Calculated properties

According to DFT (PBE), ordered Hf₀.₅Zr₀.₅O₂ (space group Pc) (+2% strain applied along the [010] axis) has a unit-cell parameter a of 5.084 Å, a unit-cell parameter b of 5.178 Å, a length of lattice vector c of 5.268 Å, a D_calc of 7.993 g/cc, an average distance from each atom to its closest neighbor of 2.089 Å and a shortest Zr–neighbor distance in the first coordination shell of 2.051 Å. According to DFT (PBEsol), ordered PbS₀.₇₅Se₀.₂₅ (space group R-3m) (-3% (0001) biaxial strain) has a unit-cell parameter a of 4.082 Å, a length of lattice vector c of 42.56 Å, a D_calc of 8.143 g/cc, an average distance from each atom to its closest neighbor of 2.939 Å, a shortest Se–neighbor distance in the first coordination shell of 3.010 Å and a longest center-to-vertex distance in the Se coordination polyhedron of 3.010 Å. At the DFT-LDA level, GeSi3 (space group P-4m2) shows a unit-cell parameter a of 3.860 Å, a length of lattice vector c of 5.455 Å, a D_calc of 3.205 g/cc and an average distance from each atom to its closest neighbor of 2.356 Å. According to DFT (PBEsol), Ba2BiTaO6 (space group Amm2) (started as Amm2) has a unit-cell parameter a of 8.310 Å, a unit-cell parameter b of 6.278 Å, a length of lattice vector c of 6.394 Å, a D_calc of 7.572 g/cc, an average distance from each atom to its closest neighbor of 2.149 Å and a minimum nearest-neighbour distance for Bi of 2.236 Å. At the r2SCAN meta-GGA level, Zn₂InAl₃O₈ (space group R-3m) shows a unit-cell parameter a of 5.787 Å, a length of lattice vector c of 14.83 Å, a D_calc of 5.264 g/cc and an average distance from each atom to its closest neighbor of 1.943 Å. According to DFT (PBE), In₆PAs₃Sb₂ (space group P3m1) (-3.6% (0001) biaxial strain) has a unit-cell parameter a of 4.281 Å, a length of lattice vector c of 22.26 Å, a D_calc of 5.585 g/cc, an average distance from each atom to its closest neighbor of 2.652 Å, a shortest As–neighbor distance in the first coordination shell of 2.642 Å and a longest center-to-vertex distance in the As coordination polyhedron of 2.670 Å. At the DFT (PBEsol) level, RuCoSi₂ (space group P4/mmm) (-1.5% (001) biaxial strain) shows a unit-cell parameter a of 2.832 Å, a length of lattice vector c of 5.590 Å, a D_calc of 8.005 g/cc, an average distance from each atom to its closest neighbor of 2.417 Å, a shortest Ru–neighbor distance in the first coordination shell of 2.495 Å and a longest center-to-vertex distance in the Ru coordination polyhedron of 2.832 Å. According to DFT (PBE), CaCd2ZnO4 (space group Pm) has a unit-cell parameter a of 5.682 Å, a unit-cell parameter b of 3.610 Å, a length of lattice vector c of 6.241 Å, a D_calc of 5.114 g/cc, an average distance from each atom to its closest neighbor of 2.115 Å and a ∠(a, c) of the conventional cell of 90.48 degrees. At the DFT-LDA level, cubic perovskite RbMnF3 (space group Pm-3m) shows a unit-cell parameter a of 4.121 Å, a D_calc of 4.683 g/cc, an average distance from each atom to its closest neighbor of 2.231 Å, a shortest Rb–neighbor distance in the first coordination shell of 2.914 Å and a longest center-to-vertex distance in the Rb coordination polyhedron of 2.914 Å. As measured, it has a = 4.25 Å (cubic, X-ray diffraction) and a density of 4.32 g/cm³ (perovskite). According to DFT (PBE), cubic SrHfO₃ has a unit-cell parameter a of 4.139 Å, a D_calc of 7.358 g/cc and an average distance from each atom to its closest neighbor of 2.241 Å. Experimentally, it has a = 4.08 Å (E2_1 (perovskite type), listed as cubic, diffraction). Experimentally, SrHfO3 (orthorhombic perovskite, Pnma) has a density of 7.6 g/cm³. At the DFT (PBEsol) level, RuFe₂Pt (space group P4/mmm) (+0.5% (001) biaxial strain) shows a unit-cell parameter a of 3.848 Å, a length of lattice vector c of 3.484 Å, a D_calc of 13.13 g/cc, an average distance from each atom to its closest neighbor of 2.595 Å, a shortest Fe–neighbor distance in the first coordination shell of 2.595 Å and a longest center-to-vertex distance in the Fe coordination polyhedron of 2.721 Å. According to DFT (PBEsol), ordered Sn₀.₅Si₀.₁₂₅Ge₀.₃₇₅ (space group P3m1) (-1.5% (0001) biaxial strain) has a unit-cell parameter a of 4.231 Å, a length of lattice vector c of 14.16 Å, a D_calc of 5.454 g/cc, an average distance from each atom to its closest neighbor of 2.603 Å, a shortest Sn–neighbor distance in the first coordination shell of 2.588 Å and a longest center-to-vertex distance in the Sn coordination polyhedron of 2.652 Å. According to PBE+D3(BJ), AuSbPI (space group Pmc21) has a unit-cell parameter a of 4.136 Å, a unit-cell parameter b of 5.153 Å, a length of lattice vector c of 9.139 Å, a D_calc of 8.125 g/cc, an average distance from each atom to its closest neighbor of 2.661 Å and a shortest Au–neighbor distance in the first coordination shell of 2.493 Å. At the rev-vdW-DF2 level, ordered W₀.₅Mo₀.₅S₂ (space group P-6m2) shows a unit-cell parameter a of 3.171 Å, a length of lattice vector c of 12.39 Å, a D_calc of 6.277 g/cc and an average distance from each atom to its closest neighbor of 2.415 Å. At the DFT (PBE) level, ordered Hf₀.₆Zr₀.₄N (space group C2/m) (-1.6% strain applied along the [001] axis) shows a unit-cell parameter a of 10.09 Å, a unit-cell parameter b of 4.570 Å, a length of lattice vector c of 7.087 Å, a D_calc of 11.14 g/cc, an average distance from each atom to its closest neighbor of 2.242 Å and a shortest Hf–neighbor distance in the first coordination shell of 2.223 Å. According to DFT (PBE), GaAl3P2As2 (space group Pm) (+2% biaxial strain in the (001) plane) has a unit-cell parameter a of 5.721 Å, a unit-cell parameter b of 4.055 Å, a length of lattice vector c of 7.873 Å, a D_calc of 3.296 g/cc, an average distance from each atom to its closest neighbor of 2.420 Å and a shortest P–neighbor distance in the first coordination shell of 2.392 Å. According to DFT (PBEsol), fluorite CdF2 (space group Fm-3m) has a unit-cell parameter a of 5.384 Å, a D_calc of 6.402 g/cc, an average distance from each atom to its closest neighbor of 2.331 Å, a shortest Cd–neighbor distance in the first coordination shell of 2.331 Å and a longest center-to-vertex distance in the Cd coordination polyhedron of 2.331 Å. Experiment gives it a = 5.4 Å (fluorite, 298 K) and a density of 6.33 g/cm³ (298 K). According to DFT (PBE), BaNiTl₄ (space group Pmma) has a unit-cell parameter a of 8.778 Å, a unit-cell parameter b of 4.578 Å and a length of lattice vector c of 8.423 Å. According to DFT (PBEsol), Ta₂WMo₂ (space group I4mm) (-0.75% (001) biaxial strain) has a unit-cell parameter a of 3.155 Å, a length of lattice vector c of 16.07 Å, a D_calc of 15.31 g/cc, an average distance from each atom to its closest neighbor of 2.722 Å, a shortest W–neighbor distance in the first coordination shell of 2.695 Å and a longest center-to-vertex distance in the W coordination polyhedron of 3.268 Å. According to DFT (PBEsol), Ti₂Mo₂C₃ (space group R3m) (+2% (0001) biaxial strain) has a unit-cell parameter a of 3.077 Å, a length of lattice vector c of 29.33 Å, a D_calc of 6.703 g/cc, an average distance from each atom to its closest neighbor of 2.128 Å, a shortest Mo–neighbor distance in the first coordination shell of 2.152 Å and a longest center-to-vertex distance in the Mo coordination polyhedron of 2.225 Å. At the PBE+D3(BJ) level, GaBNP (space group P-6m2) (+2.4% strain applied along the [11-20] axis) shows a unit-cell parameter a of 3.198 Å, a length of lattice vector c of 6.709 Å, a D_calc of 3.453 g/cc, an average distance from each atom to its closest neighbor of 1.851 Å, a shortest P–neighbor distance in the first coordination shell of 1.846 Å and a longest center-to-vertex distance in the P coordination polyhedron of 1.869 Å. At the r2SCAN meta-GGA level, LiNi₃Cu₃Sn (space group Amm2) shows a unit-cell parameter a of 4.190 Å, a unit-cell parameter b of 5.185 Å, a length of lattice vector c of 9.045 Å, a D_calc of 8.322 g/cc, an average distance from each atom to its closest neighbor of 2.510 Å and a shortest Cu–neighbor distance in the first coordination shell of 2.490 Å. According to DFT (PBEsol), AuCu₃Sn₄ (space group P2/m) has a unit-cell parameter a of 5.116 Å, a unit-cell parameter b of 4.183 Å, a length of lattice vector c of 7.228 Å, a D_calc of 9.260 g/cc, an average distance from each atom to its closest neighbor of 2.610 Å and a ∠(a, c) of the conventional cell of 90.35 degrees. According to DFT (PBEsol), TiNbCN (space group Cm) has a unit-cell parameter a of 13.39 Å, a unit-cell parameter b of 3.061 Å, a length of lattice vector c of 6.141 Å, a D_calc of 6.790 g/cc, an average distance from each atom to its closest neighbor of 2.140 Å and a ∠(a, c) of the conventional cell of 103.4 degrees. According to DFT (PBE), Rb₂IrF₆ (space group P-3m1) has a unit-cell parameter a of 6.086 Å, a length of lattice vector c of 4.971 Å, a D_calc of 4.968 g/cc and an average distance from each atom to its closest neighbor of 2.211 Å. Experiment gives Rb2IrF6 (P-3m1) a = 5.97, c = 4.79 Å (hexagonal, X-ray powder diffraction). At the DFT (PBEsol) level, La₂AgPb (space group P4/mmm) (at 6 GPa) shows a unit-cell parameter a of 3.483 Å, a length of lattice vector c of 8.464 Å, a D_calc of 9.589 g/cc, an average distance from each atom to its closest neighbor of 3.204 Å and an average distance from the Pb site to its 8 nearest neighbors of 3.337 Å. According to DFT (PBEsol), Ta2AsP (space group P-6m2) (+3% uniaxial strain along [11-20]) has a unit-cell parameter a of 3.331 Å, a length of lattice vector c of 6.721 Å, a D_calc of 11.81 g/cc, an average distance from each atom to its closest neighbor of 2.537 Å, a shortest As–neighbor distance in the first coordination shell of 2.603 Å and a longest center-to-vertex distance in the As coordination polyhedron of 2.617 Å. At the DFT (PBE) level, Ta₂N₂PCl (space group Pc) shows a unit-cell parameter a of 6.016 Å, a unit-cell parameter b of 5.332 Å, a length of lattice vector c of 5.562 Å, a D_calc of 8.689 g/cc, an average distance from each atom to its closest neighbor of 2.223 Å and a ∠(a, c) of the conventional cell of 102.1 degrees. According to r2SCAN meta-GGA, NaCl-type LiI (at 3 GPa) has a unit-cell parameter a of 5.783 Å, a D_calc of 4.596 g/cc, an average distance from each atom to its closest neighbor of 2.892 Å, a shortest I–neighbor distance in the first coordination shell of 2.892 Å, a longest center-to-vertex distance in the I coordination polyhedron of 2.892 Å and a change in cell volume of -10.21 %. Experimentally, LiI (Fm-3m) at ambient pressure has a = 6 Å (diffraction). Experimentally, LiI (NaCl structure, Fm-3m) at ambient pressure has a density of 4.061 g/cm³ (298 K, X-ray density, X-ray diffraction). At the DFT (PBEsol) level, Na₂CoAlO₄ (space group C2/m) shows a unit-cell parameter a of 10.62 Å, a unit-cell parameter b of 2.878 Å, a length of lattice vector c of 4.964 Å, a D_calc of 4.339 g/cc, an average distance from each atom to its closest neighbor of 2.020 Å and a ∠(a, c) of the conventional cell of 98.81 degrees. At the DFT (PBEsol) level, Ni₂AuAlSb₂ (space group R3m) shows a unit-cell parameter a of 4.161 Å, a length of lattice vector c of 21.04 Å, a D_calc of 9.238 g/cc, an average distance from each atom to its closest neighbor of 2.535 Å, a shortest Sb–neighbor distance in the first coordination shell of 2.504 Å and a longest center-to-vertex distance in the Sb coordination polyhedron of 2.998 Å. At the DFT-LDA level, ordered Zr₀.₅Ti₀.₅Ge (space group Amm2) (-1% (001) biaxial strain) shows a unit-cell parameter a of 7.359 Å, a unit-cell parameter b of 3.741 Å, a length of lattice vector c of 4.793 Å, a D_calc of 7.157 g/cc, an average distance from each atom to its closest neighbor of 2.595 Å and a shortest Zr–neighbor distance in the first coordination shell of 2.704 Å.